{"formula": "Ag24(AsO4)7(PO4)", "sg": "P-4", "xc": "HSE06", "calculated band-gap energy [eV]": 1.47}
{"formula": "Y8Ir3Pd21", "sg": "Fm-3m", "xc": "r2SCAN", "calculated band-gap energy [eV]": 0.00}
{"formula": "β-stannous fluoride", "sg": "P212121", "xc": "r2SCAN", "calculated band-gap energy [eV]": 3.66}
{"formula": "CaMgS2", "sg": "R-3m", "xc": "HSE06", "calculated band-gap energy [eV]": 3.79}
{"formula": "TaNi5PoSe", "sg": "Cmcm", "xc": "r²SCAN+rVV10", "calculated band-gap energy [eV]": 0.00}
{"formula": "orthorhombic silver gallium sulfide", "measured": "AgGaS2 (Pna21): band gap 2.7 eV (nanostructure, 295 K, optical absorption)", "xc": "HSE06", "calculated band-gap energy [eV]": 2.42}
{"formula": "LiCe2AlV4O16", "sg": "C2/m", "xc": "HSE06", "calculated band-gap energy [eV]": 3.50}
{"formula": "In14NbTe14", "sg": "P-1", "xc": "HSE06", "calculated band-gap energy [eV]": 0.49}
{"formula": "TlBaHfTaO6", "sg": "F-43m", "xc": "HSEsol", "calculated band-gap energy [eV]": 2.72}
{"formula": "LuMgAlSe4", "sg": "Imma", "xc": "r²SCANh", "calculated band-gap energy [eV]": 1.63}
{"formula": "Mg2ScO2(BO3)", "sg": "Pbam", "xc": "HSE06", "calculated band-gap energy [eV]": 5.57}
{"formula": "Rb3Mg2ZnAs3", "sg": "Cmme", "xc": "HSE06+D3", "calculated band-gap energy [eV]": 1.80}